First-principles data

Compound  Space group  System  Method  Result  measured
HfNiSi (hafnium nickel silicide)  F-43m, cubic  uniaxially strained by +2.25% along [001]  DFT (PBEsol)  strain energy E$_{s}$ 5.510 meV atom⁻¹; uniaxial stress (tension positive) 5.004 GPa  -
Li4InVO6  Cm  -  DFT (PBEsol)  cell volume per atom 11.5 Å3/atom  -
BC8 tin  -  -  DFT (PBEsol)  cell volume per atom 31.4 Å3/atom  Sn (I41/amd): volume 27.06 Å³/atom (298 K, diffraction)
lanthanum yttrium oxide  P3m1, trigonal  -  DFT (PBEsol)  total (electronic + ionic) dielectric constant 21.7  LaYO3 (Pnma): static permittivity 29 (film, La2O3 and Y2O3 combined 1:1)
cadmium metaarsenate  P-31m, trigonal  -  PET-OMat-S (machine-learned potential)  G$_{Hill}$ 59.13 GPa; Hill-averaged Young's modulus 153.6 GPa; C$_{11}$ 296.6 GPa; C$_{12}$ 125.8 GPa; C$_{13}$ 61.20 GPa; C$_{33}$ 150.8 GPa  -
HfTi$_{2}$Ta$_{3}$N$_{6}$ (hafnium titanium tantalum nitride)  Pmm2, orthorhombic  uniaxially strained by -1.5% along [001]  DFT (PBE)  length of lattice vector a 3.127 Å; b 4.388 Å; length of lattice vector c 9.209 Å; D$_{calc}$ 11.84 g/cc; mean nearest-neighbour distance 2.172 Å; d$_{min}$(Ti–first shell) 2.140 Å  -
ordered In$_{0.5}$Ga$_{0.5}$P  P3m1, trigonal  shear strain of +1.8% between the [1-100] and [11-20] directions  DFT (PBEsol)  strain energy E$_{s}$ 0.897 meV atom⁻¹; shearing stress (τ) 0.708 GPa  -
MoIrSi  F-43m  on the lattice of MoCoSi  DFT (PBE)  average DOS within approximately ±0.2 eV of the Fermi level 0.616 states/eV per atom  -